How well do first-principles methods describe C6H8Cl2CuN2 (C2/m)?

### Volume
| source | value | notes |
|---|---|---|
| experiment | 10.72 Å³/atom | 93 K, diffraction |
| r²SCAN+rVV10 | 10.25 Å³/atom | calculated |